{"formula": "TiO2", "sg": "P3221", "case": "-0.8% uniaxial strain along [1-100]", "xc": "GFN1-xTB (tight binding)", "volume [Å³ per atom]": 17.0, "observed": "unstrained TiO2 (P42/mnm): volume = 10.41 Å³/atom (diffraction)"}
{"formula": "NbWSn2Se8", "sg": "P3m1", "case": "pressurized to 6 GPa", "xc": "rev-vdW-DF2", "volume [Å³ per atom]": 20.9}
{"formula": "La2YAl3O9", "sg": "P4/mmm", "case": "+0.75% biaxial strain in the (001) plane", "xc": "DFT-PBE", "volume [Å³ per atom]": 10.9}
{"formula": "La2ScInO6", "sg": "P2_1/c", "xc": "DFT-r2SCAN", "volume [Å³ per atom]": 13.7}
{"formula": "CuGaS2", "sg": "P3m1", "xc": "PET-OMAD-S (machine-learned potential)", "volume [Å³ per atom]": 18.5, "observed": "CuGaS2 (I-42d): volume = 18.72 Å³/atom (diffraction)"}
{"formula": "B2 ruthenium monoaluminide", "sg": "Pm-3m", "case": "under uniaxial strain of -1.2% in the [110] direction", "xc": "DFT-PBEsol", "volume [Å³ per atom]": 13.3, "observed": "unstrained RuAl (Pm-3m): volume = 13.39 Å³/atom (diffraction)"}
{"formula": "CuScSiO4", "sg": "I2_12_12_1", "case": "pressurized to 3 GPa", "xc": "DFT-PBEsol", "remark": "doubtful: it relaxed to a cell whose proportions differ from the given one's by over 8%", "volume [Å³ per atom]": 11.0}
{"formula": "Cd2Sb2Te5", "sg": "P-3m1", "xc": "PBE+D3(BJ)", "volume [Å³ per atom]": 29.3}
{"formula": "BaFeInF7", "sg": "C2/c", "xc": "PBE+U", "volume [Å³ per atom]": 15.0}
{"formula": "Mg2PBr", "sg": "R3m", "xc": "PBE+D3(BJ)", "volume [Å³ per atom]": 26.5}
{"formula": "SnPb5Si2", "sg": "P3m1", "xc": "DFT-PBE", "volume [Å³ per atom]": 36.4}
{"formula": "zinc-blende SiGe", "sg": "F-43m", "xc": "rev-vdW-DF2", "volume [Å³ per atom]": 22.0}
{"formula": "NiCu3", "sg": "Cmmm", "xc": "DFT-PBE", "volume [Å³ per atom]": 11.7}
{"formula": "In8PAs7", "sg": "R3", "case": "under uniaxial strain of +1.5% in the [1-100] direction", "xc": "PET-OMat-S+D3(BJ) (machine-learned potential)", "volume [Å³ per atom]": 25.6}
{"formula": "Zr6Mn8Ni8Ge7", "sg": "Fm-3m", "xc": "DFT-PBE", "volume [Å³ per atom]": 13.9}
{"formula": "WMo2AlN4", "sg": "Cm", "case": "(001) plane strained biaxially by +0.75%", "xc": "MACE-MPA-0 (machine-learned potential)", "volume [Å³ per atom]": 12.0}
{"formula": "NiS (nickel sulphide)", "sg": "P4/nmm", "case": "pressurized to 2 GPa", "xc": "DFT-PBE", "volume [Å³ per atom]": 16.0, "observed": "NiS (R3m) at ambient pressure: volume = 13.96 Å³/atom (diffraction)"}
{"formula": "V4ZrCN4", "sg": "R3m", "case": "pressurized to 7.5 GPa", "xc": "DFT-PBE", "volume [Å³ per atom]": 9.2}
{"formula": "H4FePtO4", "sg": "P2/m", "xc": "rVV10", "volume [Å³ per atom]": 9.1}
{"formula": "RbCuAl2O4", "sg": "P-6m2", "case": "at 9 GPa", "xc": "DFT-PBEsol", "volume [Å³ per atom]": 11.0}
{"formula": "W (wolfram)", "sg": "Im-3m", "xc": "DFT-r2SCAN", "volume [Å³ per atom]": 16.0, "observed": "volume = 15.85 Å³/atom (diffraction)"}
{"formula": "Pt3Pd", "sg": "Cmmm", "case": "under uniaxial strain of -0.5% in the [100] direction", "xc": "CHGNet 0.3.0 (machine-learned potential)", "volume [Å³ per atom]": 15.6}
{"formula": "Ta2O5", "sg": "I4/mmm", "case": "at 4 GPa", "xc": "DFT-PBEsol", "volume [Å³ per atom]": 18.4, "observed": "Ta2O5 (Pmmm) at ambient pressure: volume = 12.73 Å³/atom (diffraction)"}
{"formula": "In4Ga3As3Sb4", "sg": "Cm", "case": "at 1.5 GPa", "xc": "DFT-PBEsol", "volume [Å³ per atom]": 28.4}
{"formula": "Au (gold)", "sg": "Im-3m", "xc": "MACE-MPA-0 (machine-learned potential)", "volume [Å³ per atom]": 18.2, "observed": "Au (Fm-3m): volume = 16.96 Å³/atom (diffraction)"}
{"formula": "KLaTi2O6", "sg": "Fm-3m", "xc": "DFT-PBEsol", "volume [Å³ per atom]": 11.7}
{"formula": "TaWCr2P4", "sg": "Amm2", "case": "pressurized to 3 GPa", "xc": "rev-vdW-DF2", "volume [Å³ per atom]": 13.6}
{"formula": "Ag5Pb2O6", "sg": "P-31m", "case": "(11-20) plane strained biaxially by -1.5%", "xc": "PET-OMat-S (machine-learned potential)", "volume [Å³ per atom]": 15.7, "observed": "unstrained Ag5Pb2O6 (P-31m): volume = 15.13 Å³/atom (diffraction)"}
{"formula": "Ag2CuAl", "sg": "P4/mmm", "case": "pressurized to 16 GPa", "xc": "MACE-MPA-0 (machine-learned potential)", "volume [Å³ per atom]": 13.9}
{"formula": "anatase hafnium(IV) oxide", "xc": "rev-vdW-DF2", "volume [Å³ per atom]": 13.8, "observed": "HfO2 (P21/c): volume = 11.53 Å³/atom (diffraction)"}
{"formula": "BaTaS3", "sg": "P63/mmc", "xc": "DFT-PBEsol", "volume [Å³ per atom]": 22.4, "observed": "volume = 23.31 Å³/atom (diffraction)"}
{"formula": "matlockite PbFCl", "xc": "DFT-PBE", "volume [Å³ per atom]": 21.1, "observed": "volume = 20.31 Å³/atom (diffraction)"}